| Crystal | Symmetry | measured | Theory | ΔHf [eV/atom] |
|---|---|---|---|---|
| SrCr4Se8 | R-3m | - | r2SCAN+rVV10 | -0.97 |
| Bi4Ti3O12 | I4/mmm | - | r2SCAN meta-GGA | -2.23 |
| rhombohedral NaNdSe2 | No. 166 | - | r2SCAN+rVV10 | -1.96 |
| orthorhombic YVO2(SeO3)2 | No. 39 | - | r2SCAN meta-GGA | -1.99 |
| orthorhombic SrS3 | No. 41 | - | r2SCAN+rVV10 | -1.22 |
| monoclinic 6H-perovskite Ba3CaIr2O9 | - | - | r2SCAN meta-GGA | -2.20 |
| monoclinic GaCrO3 | No. 15 | - | r2SCAN+U | -2.27 |
| hexagonal ZnWN2 | No. 186 | - | r2SCAN meta-GGA | -0.44 |
| triclinic Y6CoBr10 | No. 2 | - | r2SCAN+rVV10 | -1.78 |
| rhombohedral ZnMnTi2O6 | No. 146 | - | r2SCAN+U | -2.75 |
| orthorhombic La2HfO5 | No. 62 | - | r2SCAN meta-GGA | -3.77 |
| triclinic Pb4Zr3TiO12 | No. 1 | - | r2SCAN meta-GGA | -2.66 |
| trigonal KAlMo2O8 | No. 164 | - | r2SCAN meta-GGA | -2.44 |
| NASICON-type AgTi2(PO4)3 | - | - | r2SCAN meta-GGA | -2.58 |
| rhombohedral SrHfO3 | No. 167 | SrHfO3 (Pnma): formation enthalpy -1784 kJ/mol (298 K, Kubaschewski's thermochemical tables) | r2SCAN meta-GGA | -3.65 |
| scheelite-type BiAsO4 | - | BiAsO4 (phase not stated): formation enthalpy -795.21 kJ/mol (298.15 K) | r2SCAN meta-GGA | -1.43 |